Computed values

PdSrSb (space group P-6m2), +1% uniaxial deformation along [1-100] by HSE -> volume per atom 28 Å3/atom
Pt4Al3GaGe4 (space group P-43m) by r²SCAN -> volume per atom 17 Å3/atom
BeCdZnS3 (space group Cm) by r²SCAN -> volume per atom 19 Å3/atom
Sn2GePb5 (space group Cmm2) by HSEsol+SOC -> volume per atom 36 Å3/atom
SrGe3Si (space group I4mm) by BLYP -> volume per atom 25 Å3/atom
SnGe (space group P3m1) by r²SCAN-L -> volume per atom 29 Å3/atom
Al3Cu2Ru (space group P-3m1) by PET-MAD-S 1.6 (machine-learned potential) -> volume per atom 13 Å3/atom
LaGa (space group P21/m) by MACE-MPA-0 (machine-learned potential) -> volume per atom 28 Å3/atom
Y6Al2O (space group Fm-3m) by r²SCAN -> volume per atom 24 Å3/atom
CsSrCO3F (space group P-6m2), +1.5% biaxial strain in the (11-20) plane by PBEsol+D3(BJ) -> volume per atom 17 Å3/atom
monoclinic TaBiBa2O6, (100) in-plane biaxial strain of +1% by PET-OMat-S (machine-learned potential) -> volume per atom 16 Å3/atom
gray Se, (0001) in-plane biaxial strain of -1% by PET-OMAD-S+D3(BJ) (machine-learned potential) (remark: doubtful: it relaxed to a cell whose proportions differ from the given one's by over 8%) -> volume per atom 22 Å3/atom [measured: unstrained Se (P3121): volume = 26.10 Å³/atom (diffraction)]
Sn2HfSc3N2 (space group P3m1) by GGA-PBEsol -> volume per atom 16 Å3/atom
In4NPAs2 (space group P3m1), (10-10) in-plane biaxial strain of -1.5% by r²SCAN+SOC -> volume per atom 24 Å3/atom
Zr2Si3 (space group Fdd2) by r²SCAN -> volume per atom 16 Å3/atom
Mn2B (space group I4/mcm), +1% biaxial strain in the (100) plane by MACE-MPA-0 (machine-learned potential) -> volume per atom 9 Å3/atom [measured: unstrained Mn2B (I4/mcm): volume = 9.29 Å³/atom (diffraction)]